formula & symmetry & system & functional & remark & result & lab value \\
\hline
yellow-phase PbCsI$_{3}$ & - & - & r2SCAN meta-GGA & - & cell volume per atom 46.6 Å3/atom & volume = 47.46 Å³/atom (295 K, diffraction) \\
B20 AlPt & - & - & AM05 & - & formation energy from the elements -1.04 eV atom⁻¹ & formation enthalpy = -47.95 kcal/mol, or -1.04 eV/atom (298 K) \\
hexagonal ReK$_{2}$H$_{9}$ & P$\bar{6}$2m, No. 189 & geometry optimized with r2SCAN & DD-RSH-CAM with spin-orbit coupling & - & computed smallest valence-to-conduction band separation at the same k-point 8.36 eV & - \\
monoclinic MoAg$_{2}$I$_{4}$O$_{14}$ & C2/c, No. 15 & geometry optimized with r2SCAN & GLLB-SC & - & computed energy band gap 3.54 eV & - \\
zinc-blende AlAs & F$\bar{4}$3m, No. 216 & - & r2SCAN+D4 & - & highest zone-centre mode frequency (LO/TO splitting included) 403 cm-1; longitudinal-optical (LO) phonon frequency at the Brillouin zone center 403 cm-1 & zone-centre LO phonon = 50 meV (approximate value) \\
zinc-blende GaP & F-43m & - & revPBE+D3 & - & cell volume per atom 19.9 Å3/atom & volume = 20.24 Å³/atom (diffraction) \\
monoclinic Nb$_{3}$CuO$_{8}$ & P2$_{1}$/c, No. 14 & - & vdW-DF-cx & - & cell volume per atom 11.5 Å3/atom & volume = 11.67 Å³/atom (diffraction) \\
monoclinic NbF$_{5}$ & C2/m, No. 12 & - & HSE06 hybrid DFT & it relaxed far from the starting structure & formation energy from the elements -3.23 eV atom⁻¹ & formation enthalpy = -1813.8 kJ/mol (298 K) \\
α-MnS & Fm$\bar{3}$m, No. 225 & - & RPBE & - & a-axis lattice constant 5.209 Å & a = 5.223 Å (rock salt, 298 K, X-ray diffraction) \\
hexagonal Cs$_{2}$W$_{3}$O$_{12}$Te & P6$_{3}$, No. 173 & - & MS2 & - & elastic stiffness coefficient c$_{33}$ 43.1 GPa; elastic stiffness coefficient c$_{44}$ 16.6 GPa; elastic stiffness coefficient c$_{66}$ 47.2 GPa & - \\
orthorhombic InBiBa$_{2}$S$_{5}$ & Cmc2$_{1}$, No. 36 & - & r2SCAN+D4 & - & computed smallest valence-to-conduction band separation at the same k-point 2.25 eV & - \\
rhombohedral YbNaS$_{2}$ & R$\bar{3}$m, No. 166 & - & optB88-vdW & in its own antiferromagnetic order & total magnetic moment per atom 0.00 Bohr magnetons per atom & saturation moment per atom = 0.4 μB (in a saturating field, in the basal plane, high-field magnetization) \\
cubic Tl$_{2}$O$_{3}$ & - & - & revPBE & - & a-axis lattice constant 10.848 Å & a = 10.59 Å (D5_3 (bixbyite type), diffraction) \\
AgCs$_{2}$SbCl$_{6}$ double perovskite & Fm$\bar{3}$m, No. 225 & at the r2SCAN+rVV10 geometry & CAM-B3LYP & - & computed smallest valence-to-conduction band separation at the same k-point 5.92 eV & - \\
α-Co & P6$_{3}$/mmc, No. 194 & - & DFT-LDA & - & longitudinal sound speed c$_{l}$ 6.81 km/s; shear-wave speed 3.70 km/s; Debye temperature T$_{D}$ 569 K & longitudinal speed of sound = 5.798 km/s (hcp, polycrystal), transverse speed of sound = 3.1 km/s (293 K), Debye temperature = 386 K (hcp, 298 K, calorimetric) \\
orthorhombic CuCa$_{2}$O$_{3}$ & Immm, No. 71 & - & B3LYP & in its own antiferromagnetic order & total magnetic moment per atom 0.00 Bohr magnetons per atom & - \\